MGGAC predicts that C₄H₂₄Cl₂N₈NiO₈Te₄ (No. 2) has a maximum spin magnetic moment on a single atom of 0.986 μB. HSE06+D3(BJ) gives C₂₀H₁₆Br₄FeS₈Se₈ (No. 2) (+0.5% axial strain in the [010] direction) a maximum spin magnetic moment on a single atom of 4.026 μB. SOGGA11 gives hexagonal gadolinium oxide (biaxially strained by +1% in the (101̄0) plane) a maximum spin magnetic moment on a single atom of 6.780 μB, an E(ε) − E(0) of 0.449 meV/atom and an average in-plane stress (σ_xx + σ_yy)/2 (tensile > 0) of 0.765 GPa. MGGAC gives Cr₃GaHfSe₈ (No. 160) (up-up-down magnetic order) a maximum spin magnetic moment on a single atom of 2.998 μB. HSE06 predicts that MgFeCl₆ (No. 148) (moments aligned ferromagnetically) has a maximum spin magnetic moment on a single atom of 2.286 μB. HSE12s gives Rb₃CrTe₄ (No. 217) (biaxially strained by -1% in the (001) plane) a maximum spin magnetic moment on a single atom of 3.269 μB. PBEsol predicts that Fe3N (P6322) (spins 90° spiral) has a maximum spin magnetic moment on a single atom of 1.772 μB and an energy relative to the FM-initialized state of 77.85 meV per Fe atom. In the lab, Fe3N (P6322) shows an ordered moment of 2 μB (powder, for Fe, SQUID magnetometry). LDA gives CrVO4-type PVO₄ (No. 63) (↑↓↑↓ spin order) a maximum spin magnetic moment on a single atom of 1.729 μB and an E − E(FM start) of -17.05 meV per V atom. When PVO4 (Cmcm) is measured, the ordered moment is 0.8 μB (for V, at 2 K, by neutron diffraction, on a powder). HSE06 gives FeAlO₄ (No. 14) (using the RuAlO₄ cell parameters) a maximum spin magnetic moment on a single atom of 3.008 μB. HSE06+D3(BJ) predicts that CuSnO₂ (No. 12) (biaxially strained by -3% in the (010) plane) has a maximum spin magnetic moment on a single atom of 0.705 μB. HSE06 gives vanadium monoselenide (VSe) (No. 194) (+1.6% axial strain in the [11̄00] direction) (remark: not the ground state) a maximum spin magnetic moment on a single atom of 2.735 μB. BLYP predicts that UWB4 (Cmmm) (+1% biaxial strain in the (001) plane) (remark: doubtful) has a maximum spin magnetic moment on a single atom of 0.846 μB. sX-LDA gives ordered Hf₀.₅Ti₀.₅Br₃ (No. 225) (remark: not the ground state) a maximum spin magnetic moment on a single atom of 1.673 μB. HSE12s gives Mn3IrRhSe8 (Cm) (at 2 GPa) (remark: not the ground state) a maximum spin magnetic moment on a single atom of 4.408 μB. PBEsol gives KErO₂ (No. 166) (remark: doubtful: the cells may be in different spin or electronic states, so their differences needn't come from the stated change) a maximum spin magnetic moment on a single atom of 2.808 μB. LDA+U gives CaCoS₂O₈ (No. 12) (magnetic ordering: 120° spiral) a maximum spin magnetic moment on a single atom of 2.527 μB and an energy referenced to the solution from a parallel initial spin alignment of -3.439 meV per Co atom. HSE06 gives NiGaSi₂O₆ (No. 146) (ordering with R3 symmetry, 23% of pairs unlike) a maximum spin magnetic moment on a single atom of 1.685 μB. r²SCAN gives CrPt2Sn (Fm-3m) (remark: not the ground state) a maximum spin magnetic moment on a single atom of 3.673 μB. r²SCAN predicts that Ba2MnO3 (P-3m1) (at 16 GPa) has a maximum spin magnetic moment on a single atom of 4.478 μB. AM05 gives InMnGaCl6 (P312) (spins ferromagnetic) a maximum spin magnetic moment on a single atom of 4.372 μB. LDA predicts that ZnCoAl4O8 (F-43m) has a maximum spin magnetic moment on a single atom of 2.328 μB. HSE06 predicts that Ca₃CrN₃ (No. 63) (using the Ca₃TiN₃ cell parameters) has a maximum spin magnetic moment on a single atom of 0.972 μB. PBEsol predicts that VInSbF₆ (No. 143) (magnetic configuration: parallel) has a maximum spin magnetic moment on a single atom of 2.121 μB. AM05 predicts that LiOsCl6 (R-3m) (at 1 GPa) has a maximum spin magnetic moment on a single atom of 1.766 μB. MS-PBEl gives MnCr2SiSe6 (R3) (+1% biaxial strain in the (0001) plane) a maximum spin magnetic moment on a single atom of 4.366 μB. B1WC gives BeMn3Te4 (P-4m2) (+2.25% uniaxial strain along [110]) a maximum spin magnetic moment on a single atom of 4.397 μB. PBEsol+SOC gives RbTiSe₂ (No. 15) a maximum spin magnetic moment on a single atom of 0.822 μB and a max. abs. orbital moment on a single atom of 0.007 μB. TASK predicts that C₁₀H₁₄FeN₄O₁₂ (No. 2) has a maximum spin magnetic moment on a single atom of 3.877 μB. PBEsol gives SrFeBi₂O₆ (No. 146) (up-up-down magnetic order) a maximum spin magnetic moment on a single atom of 3.731 μB and an energy relative to the FM-initialized state of 4.452 meV per Fe atom. PBEsol predicts that La2FeCoO6 (R-3) (-2.25% uniaxial strain along [0001], other dimensions held) has a maximum spin magnetic moment on a single atom of 3.324 μB, an E(ε) − E(0) of 5.817 meV/atom and a uniaxial tensile stress (negative in compression) of -7.576 GPa. LAK gives NbVI₆ (No. 162) a maximum spin magnetic moment on a single atom of 2.479 μB. PBEsol gives ilmenite-type manganese metagermanate (under biaxial strain of -1.5% in the (0001) plane, other dimensions fixed) a maximum spin magnetic moment on a single atom of 4.255 μB, an E(ε) − E(0) of 7.095 meV/atom and an average in-plane stress (σ_xx + σ_yy)/2 (tensile > 0) of -7.302 GPa. As measured, MnGeO3 (R-3) has an ordered moment of 4.6 μB (for Mn, at 4.2 K, by neutron diffraction, on a powder).